{"formula": "Mg2Zn3Te5", "sg": "I-4m2", "case": "+0.75% uniaxial strain along [110]", "xc": "LDA", "mean atomic volume [Å³/atom]": 29.8}
{"formula": "Au", "sg": "Fm-3m", "case": "+1.5% uniaxial strain along [001]", "experiment": "unstrained Au (Fm-3m): volume = 16.96 Å³/atom (diffraction)", "xc": "EAM (force field)", "mean atomic volume [Å³/atom]": 16.9}